Calculated properties

crystal  symmetry  system  theory  remark  result  expt.
antipolar orthorhombic O<sub>2</sub>Zr  -  +1.6% biaxial strain in the (001) plane  evGW0@PBEsol  -  theoretical lowest direct bandgap 5.527 eV  unstrained O2Zr (monoclinic, P21/c): smallest direct gap 5.3 eV (electron energy loss spectroscopy)
O<sub>4</sub>Sn<sub>2</sub>Ti  No. 135  +1.5% biaxial strain in the (001) plane  r²SCAN  -  lattice constant a 8.669 Å; unit cell dimension c 5.901 Å; ρ<sub>calc</sub> 5.231 g cm⁻³; mean nearest-neighbour (NN) spacing 2.019 Å; shortest O–neighbor distance in the first coordination shell 1.983 Å; maximum first-shell O–neighbour separation r<sub>max</sub> 2.229 Å  unstrained O4Sn2Ti (P42/mbc): a = 8.492, c = 5.923 Å (X-ray diffraction)
BC<sub>5</sub>Cl<sub>2</sub>MnO<sub>5</sub>  No. 43  at 1 GPa  r2SCAN+rVV10  doubtful  m<sub>h</sub>* (harmonic average over directions) 7.584 m₀  -
Al<sub>4</sub>Cu<sub>2</sub>Fe  No. 166  -  optB88-vdW  -  DOS near E<sub>F</sub> (about ±0.2 eV) 0.346 states/eV per atom  -
BiCo<sub>2</sub>O<sub>8</sub>Sb  No. 71  -  PBEsol+U  -  DOS near E<sub>F</sub> (about ±0.4 eV) 0.215 states/eV per atom  -
Co<sub>2</sub>Ni<sub>5</sub>Pt<sub>5</sub>  No. 12  -  HSE  -  theoretical band gap 0.00 eV  -
AlSSbSi  No. 156  on the lattice of AlAsSiS  r2SCAN+D3(BJ)  -  DOS near E<sub>F</sub> (about ±0.2 eV) 0.106 states/eV per atom  -
Al<sub>6</sub>Co  No. 166  spins ferromagnetic  r²SCAN  -  DOS near E<sub>F</sub> (about ±0.4 eV) 0.412 states/eV per atom; degree of spin polarisation around E<sub>F</sub> -15.94 %; highest spin moment of any atom 0.917 Bohr magnetons  -
C<sub>5</sub>Si<sub>2</sub>Ti<sub>2</sub>V  No. 156  +1.5% biaxial strain in the (11-20) plane  GGA-PBEsol  -  DOS near E<sub>F</sub> (about ±0.2 eV) 0.516 states/eV per atom; degree of spin polarisation around E<sub>F</sub> 17.48 %; highest spin moment of any atom 0.220 Bohr magnetons; strain-induced change in total energy 5.347 meV/atom; avg. in-plane stress (+ = tension) 5.053 GPa  -
C<sub>4</sub>HN<sub>5</sub>  No. 14  +1% uniaxial strain along [100]  rVV10  -  theoretical band gap 3.81 eV  -
Bi<sub>2</sub>Rb<sub>2</sub>Sc<sub>2</sub>Se  No. 139  -  PET-OMat-S (machine-learned potential)  -  bulk elastic modulus 23 GPa  -
Ba3Cu6SiGe2  C2/m  +2.25% biaxial strain in the (001) plane  HSE12  -  mean atomic volume 22.9 Å³ per atom  -